Computed values

crystal	symmetry	case	functional	remark	result	experiment
O9Pb2SrTi3	Pm, #6	neutral Ti vacancy (site 2 of 3), 30-atom host supercell	r2SCAN50	-	theoretical width of the largest electronic gap close to E_F 4.980 eV; theoretical energy gap between occupied and unoccupied states 4.980 eV	-
CaN4P2	Cc, #9	neutral Ca vacancy, 28-atom host supercell	DD-RSH-CAM	doubtful: the moment doesn't fit the electron count, so bands are partly filled on this k-mesh	theoretical width of the largest electronic gap close to E_F 4.364 eV; theoretical energy gap between occupied and unoccupied states 0.000 eV; net spin magnetization integrated over the cell 1 μB; largest atomic spin magnetic moment 0.342 μB	-
CdMgS2	P-4m2, #115	neutral S vacancy, 32-atom host supercell	evGW0@r2SCAN	-	theoretical width of the largest electronic gap close to E_F 3.628 eV; theoretical energy gap between occupied and unoccupied states 3.628 eV	-
2H-AgAlO2	-	In atom occupying an Al lattice site, substitution level 1/8	DFT-PBEsol	-	theoretical width of the largest electronic gap close to E_F 1.358 eV; theoretical energy gap between occupied and unoccupied states 1.358 eV	undoped AgAlO2 (β, cristobalite type): band gap 2.83 eV
AgAlS2	P3m1, #156	Se atom occupying a S lattice site (4-fold site), with 5.56% selenium	r2SCAN0	-	theoretical width of the largest electronic gap close to E_F 3.792 eV; theoretical energy gap between occupied and unoccupied states 3.792 eV	undoped AgAlS2 (I-42d): band gap 3.13 eV (single crystal, room-temperature gap)
M-type LuO4Ta	-	Al atom occupying a Ta lattice site, substitution level 1/4	HSE12s	doubtful	theoretical width of the largest electronic gap close to E_F 2.897 eV	-
SrCaMgPSb	Cc	neutral Sr-on-Mg antisite, 30-atom cell	hybrid DFT (HSE06)	-	theoretical width of the largest electronic gap close to E_F 1.570 eV; theoretical energy gap between occupied and unoccupied states 1.570 eV	-
Ge3Si	R3m, #160	-	TASK	-	theoretical width of the largest electronic gap close to E_F 1.071 eV; theoretical energy gap between occupied and unoccupied states 1.071 eV	-
O8Pb2TeU	P21/c, #14	neutral O vacancy (site 4 of 4), 24-atom host supercell	hybrid DFT (HSE06)	-	theoretical width of the largest electronic gap close to E_F 3.202 eV; theoretical energy gap between occupied and unoccupied states 3.202 eV	-
rhombohedral KNbO3	R3m	Mg substituting for Nb, 25% Mg	DFT (LDA)	-	theoretical width of the largest electronic gap close to E_F 2.261 eV; theoretical energy gap between occupied and unoccupied states 0.252 eV	-
K2Li2Te4Zr	C2, #5	Hf atom occupying a Zr lattice site, substitution level 1/4	hybrid DFT (HSE06)	-	theoretical width of the largest electronic gap close to E_F 2.265 eV; theoretical energy gap between occupied and unoccupied states 2.265 eV	-
BrCl5Cs2Ni	I4mm, #107	I atom occupying a Cl lattice site (site 1 of 2), with 20% iodine	MN12-SX	doubtful	theoretical width of the largest electronic gap close to E_F 2.080 eV	-